Compound	Symmetry	Theory	Remark	Calculated VBM–CBM gap [eV]	experimental value
Ba2Ir3PdSn4	P-4m2	r2SCAN meta-GGA	-	0.00	-
Li2AcAlO4	I-42m	HSE06 hybrid DFT	-	5.88	-
calcium diantimonide	#62	HSE06 hybrid DFT	-	0.00	CaSb2 (P21/m): band gap = 0 eV (a metal, no gap)
CsZnO	#71	HSE06 hybrid DFT	-	1.85	-
Y4ScIn5	#123	r2SCAN meta-GGA	-	0.00	-
LaCuAl6	#123	r2SCAN meta-GGA	-	0.00	-
TlBeMnS3	Cmcm	HSE06 hybrid DFT	-	0.74	-
CsBaNp2O7	#123	HSE06 hybrid DFT	-	2.27	-
MgRuGe	#129	HSE06 hybrid DFT	-	0.00	-
CuMg2F6	#64	HSE06 hybrid DFT	-	5.46	-
CsPuSbO6	#74	r2SCAN meta-GGA	-	0.71	-
DyAgZrS4	#74	HSE06 hybrid DFT	4f levels left out	1.43	-